stage-1 LiC6 by PBE → V/N 8.6 Å³/atom
trigonal ZrSnS3Se (space group #156), In substituting for Sn (In_Sn), 1 in 4 by PBE+D3(BJ) → substitution energy E_sub 0.65 eV
MgCdZn2O4 (space group Amm2) by PBE → effective mass of electrons 0.18 mₑ
Sr2NbTiO6 (space group P4/mmm) by PBEsol → density of states N(E) averaged over approximately E_F ± 0.4 eV 0.204 states/eV per atom
monoclinic CdSbS2Br (space group #12) by MACE-MPA-0+D3(BJ) (machine-learned potential) → V/N 24.5 Å³/atom; vs expt.: volume 24.56 Å³/atom (293 K, diffraction)
rhombohedral ordered Ge0.25Sn0.625Si0.125 (space group #160) by PBEsol → crystal density 5.353 g/cc, mean nearest-neighbour distance 2.653 Å, lattice parameter a 4.380 Å, cell length c 42.96 Å, average distance d_avg from Si to the 4 nearest atoms 2.639 Å, average distance d_avg from Sn to the 4 nearest atoms 2.703 Å
trigonal ordered Mg0.5Zn0.5O (space group #156), (11-20) slab, 4.9 Å film by PBEsol → specific surface energy 1.27 J m-2
monoclinic ordered YGa0.5Sc4.5N6 (space group #12) by PBE → ΔH_f -1.67 eV per atom
monoclinic MoReS4 (space group #12) by LDA → ΔH_f -0.88 eV per atom
trigonal TiAl (space group #164), (10-10) slab, 10.2 Å film by r2SCAN → density of states N(E) averaged over approximately E_F ± 0.2 eV 0.909 states/eV per atom
cubic ordered Sn0.375Si0.625 (space group #215), neutral vacant Si site (Va_Si) (next to 1 Si and 3 Sn), 32-atom cell, Sn-rich by PBEsol → E_form 2.14 eV
trigonal YScAlN3 (space group #156), neutral Al on the Y site (Al_Y), 24-atom cell, from the pure elements by SevenNet-0 (machine-learned potential) → E_form 1.28 eV
GeSb2Se2Te2 (space group R3m), sheet, 1 layer by LDA (VWN) (remark: doubtful: the gap is so narrow that the bands may be crossed or inverted) → calculated bandgap energy 0.13 eV
trigonal Al2NP (space group #156), Se substituting for P (Se_P), 1 in 9 by MACE-MPA-0 (machine-learned potential) → substitution energy E_sub -0.07 eV
tetragonal PbSnTe2 (space group #123) by SevenNet-l3i5 (machine-learned potential) → V/N 34.2 Å³/atom
Ga4TeSe3 (space group P3m1), Br substituting for Se (site 2 of 3), 1 in 12 by PBE+D3(BJ) (remark: doubtful) → substitution energy E_sub 0.67 eV
tetragonal NiAl4 (space group #87), (001) slab, 9.7 Å film by PBE → work function Φ 4.19 eV
orthorhombic ordered Mg0.5Hg0.25Zn0.25O (space group #38), (010) slab, 8.0 Å film by PBE (remark: doubtful: the cells may differ in a second way, such as a distortion that only some of them made, so their differences needn't come from the stated change) → specific surface energy 1.36 J m-2
rhombohedral Sc2O3 (space group #148) by optB88-vdW (remark: doubtful: it includes the strain energy of another functional's geometry) → ΔH_f -3.80 eV per atom; vs expt.: Sc2O3 (cubic, Ia-3): formation enthalpy -1909 kJ/mol
orthorhombic AgInBi (space group #44) by PBEsol → ΔH_f 0.09 eV per atom
MgZn4O5 (space group R3m), Al substituting for Zn (site 1 of 4), 25% Al by PBE → lattice parameter a 3.219 Å, cell length c 42.51 Å, average bond length at the dopant site (4 nearest neighbors) 1.868 Å, relative change in volume per atom 2.972 %
tetragonal Li2PbTa2O7 (space group #139), Cd substituting for Li (Cd_Li), 1 in 4 by PBEsol → lattice parameter a 3.992 Å, cell length c 18.50 Å, average bond length at the dopant site (4 nearest neighbors) 2.197 Å, relative change in volume per atom 3.856 %
galena (PbS), neutral vacant S site (Va_S), 32-atom cell, S-rich by PBE (remark: doubtful) → E_form 2.24 eV
trigonal InGa3Al2Sb6 (space group #156), neutral vacant Sb site (Va_Sb) (next to 1 Al and 3 Ga), 36-atom cell by PBEsol → average outward displacement of the defect's nearest neighbors -0.506 Å, largest host-atom relaxation distance 0.723 Å
cubic InAs (space group #205), (001) slab, 11.1 Å film by r²SCAN+D4 → CBM depth below vacuum 4.39 eV; vs expt.: InAs (zincblende, F-43m): electron affinity 4.9 eV (298 K)
Lu2O3 (space group P-3m1), (0001) surface, 11.3 Å film by HSE06@PBE → VBM depth below vacuum 7.99 eV
rhombohedral Fe2O3 (space group #167), (0001) slab, 8.9 Å film by PBEsol → magnetic moment per atom 1.20 μB/atom
orthorhombic WTiO4 (space group #44) by revPBE → density of states N(E) averaged over approximately E_F ± 0.2 eV 0.292 states/eV per atom
Co2CuAg (space group P-6m2), Au substituting for Co (next to 6 Co and 6 Cu), 25% Au by PBE+rVV10L → density of states N(E) averaged over approximately E_F ± 0.4 eV 0.884 states/eV per atom, spin polarisation in the vicinity of the Fermi level -63.64 %, maximum local spin moment 1.775 μB
rhombohedral ScIn3O6 (space group #146) by PBE (remark: doubtful: it includes the strain energy of another functional's geometry) → ΔH_f -2.01 eV per atom
defect chalcopyrite CdGa2Te4, Cu substituting for Cd (Cu_Cd), 1 in 5 by PBE → lattice parameter a 6.183 Å, cell length c 12.00 Å, average bond length at the dopant site (4 nearest neighbors) 2.609 Å, relative change in volume per atom -2.241 %
ZnSe by PBE → V/N 23.6 Å³/atom; vs expt.: volume 22.76 Å³/atom (diffraction)